Simulation summary

B1 Ni2 (No. 140) by DFT-r2SCAN -> volume 8.5 Å³/atom; vs experimental value: volume = 8.82 Å³/atom (diffraction)
Co1 Na2 O3 (No. 12), double counting: following, kelvin: 600 by PBEsol+DMFT at 600 K, paramagnetic -> gap of the paramagnet by DMFT 0.0 eV, paramagnet's largest lasting local moment along one axis by DMFT 1.0 μB, largest instantaneous local moment along one axis by DMFT 1.58 μB
Ca1 Ir1 Sn3 (No. 152) by DFT-PBE -> formation energy -0.34 eV/atom
Se4 Ta1 Tl3 (No. 217) by HSEsol -> calculated least direct gap 2.70 eV, density 7.64 g/cm³, energy above competing phases -27 meV/atom
layered LiMoO2 (R-3m) by DFT-r2SCAN -> formation energy -2.00 eV/atom
SrHg3 (P63/mmc) by r2SCAN+rVV10 -> formation energy -0.48 eV/atom
B6 Nb1 Re2 (No. 63) by DFT-r2SCAN -> formation energy -0.41 eV/atom
Cl1 I1 O1 Sn2 (No. 67) by DFT-HSE06 -> calculated band gap 1.84 eV